With DFT (PBEsol), we obtain for YBiO2S in #156 a ΔEf of -2.16 eV atom⁻¹.

Calculations on LaMn2Ga2 in #139 with r²SCAN+rVV10 (remark: not the ground state) yield a D(E) averaged from about 0.2 eV below to about 0.2 eV above EF of 0.587 states/eV per atom, a spin polarization around the Fermi energy of 17.41 % and a highest spin moment of any atom of 3.981 Bohr magnetons.

Calculations on ilmenite-type NaNbO3 (under biaxial strain of +2% in the (0001) plane) with vdW-DF2 yield a volume of 13.9 A^3/atom. Measurements on unstrained NaNbO3 (R-3) find a volume of 12.83 Å³/atom (diffraction).

Calculations on Ba2SrPbSe4 in #10 with LDA (VWN) (remark: doubtful) yield an electron effective mass m* of 0.44 m₀.

With DFT (PBEsol), we obtain for Ba3SiS4O in #160 a calculated band gap Eg of 2.78 eV.

With hybrid DFT (HSE06), we obtain for Fr4ZnAs2 in #166 (at the lattice parameters of Fr4ZnP2) a lowest zone-center optical phonon frequency (negative if imaginary) of 22.67 cm^-1.

Calculations on ZrAlN2 in I41/amd (on the lattice of NbAlN2) with hybrid DFT (HSE06) yield a calculated band gap Eg of 0.00 eV.

With DFT (r2SCAN), we obtain for MgZnTe2 in #26 (under biaxial strain of +1.2% in the (100) plane) a maximum distance from Mg to its first-shell neighbors of 2.823 Å and an εzz (z normal to the (100) plane) of -0.954 %.

With PET-OMAD-S (machine-learned potential), we obtain for ScAgSe2 in P-3m1 (remark: without LO-TO splitting) a highest-frequency Γ mode without LO–TO splitting of 263 cm^-1.

With DFT (LDA), we obtain for TiNiSb in #129 (remark: doubtful: it includes the strain energy of another functional's geometry) a ΔEf of -0.47 eV atom⁻¹.

Calculations on ReIn in #191 (at the lattice parameters of MnIn) with SevenNet-0 (machine-learned potential) yield a lowest zone-center optical phonon frequency (negative if imaginary) of -47.67 cm^-1.

Calculations on ScTaO4 in #12 with SevenNet-l3i5 (machine-learned potential) yield a lowest zone-center optical phonon frequency (negative if imaginary) of 66.42 cm^-1.